First-principles data

tetragonal scandium trialuminide (space group P4/mmm, no. 123), under -1.5% of biaxial strain in the (001) plane / DFT-PBEsol / density of states within about 0.4 eV of the Fermi level: 0.327 states/eV per atom
pyrite-type palladium diselenide, neutral vacancy on the Se sublattice (VSe), 24-atom cell / DFT-PBEsol / mean outward shift of the defect site's first shell of neighbours: -0.004 Å / largest shift of a host atom: 0.210 Å
orthorhombic ordered Ga0.75Al0.25As (space group Pmm2, no. 25), neutral As-on-Ga antisite (AsGa) (site 1 of 2), 32-atom cell, from the pure elements / DFT-PBEsol / formation energy: 2.00 eV
orthorhombic ScTaGe4 (space group F222, no. 22) / MACE-MPA-0 (machine-learned potential) / bulk modulus: 139 GPa
orthorhombic LuFe2B2C (space group Fmmm, no. 69) / DFT (LDA) / density of states within about 0.4 eV of the Fermi level: 0.585 states/eV per atom / spin polarisation near the Fermi level: -45.47 % / largest spin moment on one atom: 1.458 μB
ferroelectric lithium niobate(11-20) surface (space group R3c, no. 161), 10.4 Å film / HSE06@PBE / theoretical band gap: 5.05 eV; vs experimental value: bulk LiNbO3 (R3c): optical gap = 3.8 eV (single crystal, approximate, absorption edge at 330 nm)
orthorhombic In2GaAsSb2(010) surface (space group Imm2, no. 44), 6.7 Å film / DFT-PBE / mean distance to the nearest neighbour: 2.702 Å / distance between the film's outermost nuclei: 4.910 Å / shortest distance between two atoms: 2.674 Å
Cu4InAu3Sn4 (space group P4mm) / DFT-PBEsol / density of states within about 0.4 eV of the Fermi level: 0.332 states/eV per atom
tetragonal ordered CuIn0.5Ga0.5Te2 (space group I-4, no. 82), neutral In self-interstitial (In_i), 32-atom cell, from the pure elements / DFT-PBEsol / formation energy: 1.58 eV
AgSe, (110) film, about 10 Å thick / DFT-PBE / work function: 5.79 eV
Li2SrHfGe2 (space group P-62m), neutral Sr vacancy, 36-atom cell, from the pure elements / SevenNet-0 (machine-learned potential) / formation energy: 1.59 eV
monoclinic ordered Sn0.125Si0.875C (space group Cm, no. 8), Si-site Bi (BiSi) (site 4 of 7), 14.3% Bi / DFT-PBE / lattice constant a: 22.15 Å / lattice constant b: 3.223 Å / lattice constant c: 5.651 Å / mean distance from the doped site to its 4 nearest neighbours: 2.274 Å / change in volume per atom: 9.174 %
tetragonal Li4NF(001) surface (space group I41/a, no. 88), 7.4 Å film / DFT-PBE / electron affinity: 1.54 eV
tetragonal ordered Hf0.5Zr0.5N (space group I41/amd, no. 141), neutral vacancy on the Zr sublattice (VZr), 32-atom cell, from the pure elements / DFT-PBE (remark: doubtful: it includes the strain energy of another functional's geometry) / formation energy: 2.30 eV
orthorhombic TaWMo2Si8(010) surface (space group Cmm2, no. 35), 11.8 Å film / r²SCAN+rVV10 / work function: 4.55 eV
hexagonal TaMoS4 (space group P-6m2, no. 187), Mo-site Nb (NbMo), 1 in 4 / optB88-vdW (remark: doubtful) / density of states within about 0.4 eV of the Fermi level: 0.451 states/eV per atom
In4Se3 (space group Pnnm) / DFT (LDA) / lattice constant a: 12.12 Å / lattice constant b: 14.70 Å / lattice constant c: 4.093 Å / density: 6.343 g/cm³ / mean distance to the nearest neighbour: 2.692 Å / shortest distance between two atoms: 2.621 Å; vs experimental value: a = 15.287, b = 12.306, c = 4.08 Å (powder X-ray diffraction, on the paper's own axes)
In5N2P3 (space group R3m), (11-20) surface, 5.8 Å film / DFT-PBEsol / ionization energy: 5.06 eV
ordered MoTe0.5S1.5, 2D sheet / DFT-PBEsol / electron affinity: 3.84 eV
monoclinic Hf2S3O(001) surface (space group P21, no. 4), 19.7 Å film / DFT-PBE / surface energy: 0.68 J/m²
NbFeSb (space group F-43m), neutral Fe vacancy, 24-atom cell / WC (remark: doubtful: the moment doesn't fit the electron count, so bands are partly filled on this k-mesh) / net spin moment of the cell: 1.744 μB / largest spin moment on one atom: 0.143 μB
zincblende zinc oxide / DFT-PBEsol / theoretical band gap: 0.62 eV; vs experimental value: band gap = 3.27 eV (zinc blende)
trigonal ordered In0.25Al0.75N (space group P3m1, no. 156), neutral interstitial O (O_i), 32-atom cell, from the pure elements / MACE-MPA-0 (machine-learned potential) / formation energy: 0.60 eV
orthorhombic ordered Sn0.75Ge0.25O2 (space group Pmmm, no. 47), neutral vacancy on the O sublattice (VO) (site 4 of 4), 24-atom cell, from the pure elements / PW91 (remark: doubtful: it includes the strain energy of another functional's geometry) / formation energy: 3.21 eV